{"formula": "ZrPd2Zn intermetallic", "sg": "I4/mmm", "xc": "MACE-MPA-0 (machine-learned potential)", "remark": "without LO-TO splitting", "highest optical phonon frequency at Γ [cm^-1]": 181}
{"formula": "TiTaCu", "sg": "P4/nmm", "case": "at 9 GPa", "xc": "hybrid DFT (HSE06)", "remark": "without LO-TO splitting", "highest optical phonon frequency at Γ [cm^-1]": 279}
{"formula": "CoIn2 intermetallic", "sg": "I4/mcm", "xc": "DFT (r2SCAN)", "remark": "doubtful; without LO-TO splitting", "highest optical phonon frequency at Γ [cm^-1]": 237}
{"formula": "ScSbNi2O6", "sg": "R3", "case": "under biaxial strain of -1% in the (11-20) plane", "xc": "hybrid DFT (HSE06)", "remark": "not the ground state; without LO-TO splitting", "highest optical phonon frequency at Γ [cm^-1]": 737, "lab value": "unstrained ScSbNi2O6 (R3): highest zone-centre phonon = 723 cm⁻¹ (polycrystal, unpolarised Raman)"}